## GeBr4 [I-42m], at p = 4.5 GPa
r2SCAN+D3(BJ)-ATM results
volume: 26.8 Å³ per atom
lab value: GeBr4 (P21/c) at ambient pressure: volume 34.68 Å³/atom (93 K, diffraction)

## YGe2 [I41/amd], under biaxial strain of -1% in the (001) plane
DFT (PBEsol) results
volume: 20.8 Å³ per atom

## InMnGe [P4/nmm]
DFT (r2SCAN) results
remark: doubtful
volume: 19.1 Å³ per atom

## TlPbBr3 [Pnma]
DFT (r2SCAN) results
volume: 33.8 Å³ per atom

## Xe [Fm-3m]
r2SCAN+rVV10 results
volume: 57.3 Å³ per atom

## Mn3Fe2Co2 [R3m]
DFT (PBEsol) results
volume: 10.1 Å³ per atom

## ordered Cs2CaCl2I0.5Br1.5 [Amm2], uniaxial strain ε = +0.5% along [010]
PET-MAD-S 1.6 (machine-learned potential) results
volume: 38.8 Å³ per atom

## GaAlBSb3 [Cm]
DFT (r2SCAN) results
volume: 25.2 Å³ per atom

## TiPt2Al4 [R-3m], -1.5% biaxial strain in the (11-20) plane
DFT (PBEsol) results
volume: 15.3 Å³ per atom

## PtAuIn3 [P2/m]
DFT (r2SCAN) results
volume: 21.3 Å³ per atom

## ZrTa6C7 [C2/m], under biaxial strain of +2% in the (001) plane
PET-MAD-S 1.6 (machine-learned potential) results
volume: 11.6 Å³ per atom

## ScTi3Si2 [Fmm2]
DFT (PBEsol) results
volume: 16.1 Å³ per atom

## Y6As2P3Te [C2/m]
hybrid DFT (HSE06) results
volume: 24.3 Å³ per atom

## orthorhombic antiperovskite Ba3GeO
DFT (r2SCAN) results
volume: 31.0 Å³ per atom

## TaCu6Al5 [Cmmm]
DFT (r2SCAN) results
volume: 13.4 Å³ per atom

## ordered PbS0.4Se0.4Te0.2 [R3m]
DFT (PBEsol) results
volume: 28.2 Å³ per atom

## Pd5Hg [C2/m]
PET-OMat-S (machine-learned potential) results
volume: 16.2 Å³ per atom

## MnPtCoGe [F-43m]
DFT (LDA) results
volume: 12.8 Å³ per atom

## Nb4Ta3Mo2 [P-3m1], at 2 GPa
hybrid DFT (HSE06) results
volume: 17.1 Å³ per atom

## MoAgPt [Cmmm]
DFT (PBEsol) results
volume: 15.5 Å³ per atom

## Mo2Cr2C3 [C2/m], +1.5% uniaxial strain along [010]
DFT (PBEsol) results
volume: 10.4 Å³ per atom

## Li [Fm-3m]
HSE03 results
volume: 20.4 Å³ per atom
lab value: volume 21.35 Å³/atom (diffraction)

## Nb6MoCo [Pmmm]
MACE-MPA-0 (machine-learned potential) results
volume: 17.0 Å³ per atom

## Pb3Te2Br2 [C2/m], under biaxial strain of -1.5% in the (001) plane
DFT (r2SCAN) results
volume: 37.4 Å³ per atom

## SrTeWO6 [P3]
DFT (r2SCAN) results
volume: 15.1 Å³ per atom

## ordered Ag2In0.5Ga2.5 [Cm]
DFT (PBEsol) results
volume: 18.9 Å³ per atom

## Sn [Cmcm]
hybrid DFT (HSE06) results
volume: 37.9 Å³ per atom
lab value: Sn (I41/amd): volume 27.06 Å³/atom (298 K, diffraction)

## Co2Pt2NiAl [C2/m], all spins aligned parallel
DFT (LDA) results
volume: 12.2 Å³ per atom

## Cu3AsS4 [Pmm2]
PET-OMat-S (machine-learned potential) results
volume: 18.9 Å³ per atom
lab value: Cu3AsS4 (Pmn21): volume 18.37 Å³/atom (diffraction)

## Sc3Sb2Te [P63/mmc], uniaxial strain ε = -1% along [1-100]
DFT (PBEsol) results
volume: 24.5 Å³ per atom

## Na2HgMnCl6 [R3]
DFT (PBEsol) results
volume: 23.5 Å³ per atom

## C6Br8O4 [P-1], at p = 3 GPa
r2SCAN+D3(BJ) results
volume: 18.2 Å³ per atom